Computed values

Ba4Au2SbP (P2/m)
functional: PBE0-1/3
calculated lowest direct bandgap: 1.642 eV

Cd3Zn4SSe6 (Cm), +0.75% uniaxial strain along [010]
functional: PBEsol
calculated lowest direct bandgap: 0.827 eV

orthorhombic C2H6Br5SeTa (Cmc21, no. 36), +0.8% biaxial strain in the (100) plane
functional: rVV10
calculated lowest direct bandgap: 1.865 eV

Tl2HgSnS4 (C2)
functional: TASK
calculated lowest direct bandgap: 2.671 eV

α-Si3N4, +3.6% shear strain between [0001] and [11-20]
functional: v2-sregTM
calculated lowest direct bandgap: 4.868 eV
measured: unstrained Si3N4 (P31c): optical gap = 5.6 eV (powder, diffuse reflectance edge)

epsilon-InSe, +3.6% uniaxial strain along [11-20]
functional: evGW0@r2SCAN
calculated lowest direct bandgap: 1.138 eV
measured: unstrained InSe (P-6m2): band gap = 1.31 eV (4 K, near-band-edge photoluminescence peak)

tetragonal HgF (I4/mmm, no. 139)
functional: HSE12
calculated lowest direct bandgap: 3.829 eV

triclinic C11H24Cl6Ga2Te2 (P-1, no. 2)
functional: r2SCAN+D3(BJ)
calculated lowest direct bandgap: 4.281 eV

C5H7N11O6 (P-1), at 2 GPa
functional: HSE06+D3(BJ)
remark: doubtful: the cell isn't fully relaxed
calculated lowest direct bandgap: 3.085 eV
harmonic mean of the directional hole effective masses: 8.386 m₀

LiBaSbICl5 (P1)
functional: LDA
calculated lowest direct bandgap: 2.925 eV

trigonal H8TiN2F6 (P-3m1, no. 164)
functional: LDA
calculated lowest direct bandgap: 4.991 eV

monoclinic K2PdHg2Cl8 (C2/m, no. 12)
functional: TASK
calculated lowest direct bandgap: 2.295 eV

orthorhombic C2H6ISb (Pbca, no. 61)
functional: rVV10
calculated lowest direct bandgap: 2.332 eV

orthorhombic CTe2 (Pbcn, no. 60), +2.4% biaxial strain in the (001) plane, other dimensions held
functional: DD-PBE0
calculated lowest direct bandgap: 2.128 eV

orthorhombic MgSnO2 (Imma, no. 74)
functional: evGW0@r2SCAN
calculated lowest direct bandgap: 3.366 eV

tetragonal AgH4WNSe4 (I-4, no. 82)
functional: DD-RSH-CAM
calculated lowest direct bandgap: 2.600 eV
median photon energy of the optical transitions: 5.281 eV